{"formula": "FeCoPtNi", "sg": "Pmmm", "case": "(001) in-plane biaxial strain of -0.5%", "xc": "r2SCAN", "magnetic moment [μB/atom]": 1.5, "experimental value": "unstrained Fe0.25Co0.25Ni0.25Pt0.25 (alloy, Fm-3m): saturation moment per atom 1.456 μB (50 K, isothermal magnetization curve)"}